DFT results

With r2SCAN, we obtain for Mg5CaSe6 (No. 12) (remark: without LO-TO splitting) a highest-frequency Γ mode without LO–TO splitting of 318 cm^-1.

In experiments on PdK2C2 (P-3m1), the highest zone-centre phonon is 1850 cm⁻¹ (powder, Raman). With r2SCAN, we obtain for PdK2C2 (No. 164) (remark: without LO-TO splitting) a highest-frequency Γ mode without LO–TO splitting of 1868 cm^-1.

Calculations on AuLaSrO3 (No. 63) with r2SCAN (remark: has imaginary modes; without LO-TO splitting) yield a highest-frequency Γ mode without LO–TO splitting of 639 cm^-1.

Calculations on MgAgYF6 (No. 102) with r2SCAN (remark: without LO-TO splitting) yield a highest-frequency Γ mode without LO–TO splitting of 538 cm^-1.